Simulation summary

Q: What does r2SCAN give for tetragonal NaGa4 in No. 139 ((001)-plane biaxial strain: -3.6%)?
A: The average volume per atom is 18 Å3/atom.
In experiments on unstrained NaGa4 (I4/mmm), the volume is 19.96 Å³/atom (diffraction).

Q: What does PBE+U give for tetragonal Ca2MgMn2O7 in No. 139?
A: The average volume per atom is 11 Å3/atom.

Task: estimate the PBEsol result for hexagonal CdZnSn in No. 187 (at 8 GPa).
Answer: average volume per atom 19 Å3/atom

Q: What does r2SCAN give for orthorhombic ZrTaNbN3 in No. 44 ((001)-plane biaxial strain: -1.2%)?
A: The average volume per atom is 11 Å3/atom.

Task: estimate the PBE+D3(BJ) result for KPb2PCl2 in P-6m2 (at 6 GPa).
Answer: average volume per atom 25 Å3/atom

Q: What does LDA give for GeS in Fm-3m?
A: The average volume per atom is 18 Å3/atom.
As measured, GeS (Pnma) has a volume of 20.48 Å³/atom (diffraction).

Task: estimate the PBEsol result for cubic Ge2ZrTiO6 in No. 225.
Answer: average volume per atom 12 Å3/atom

Task: estimate the PBE result for trigonal CdHgBe2S4 in No. 156.
Answer: average volume per atom 20 Å3/atom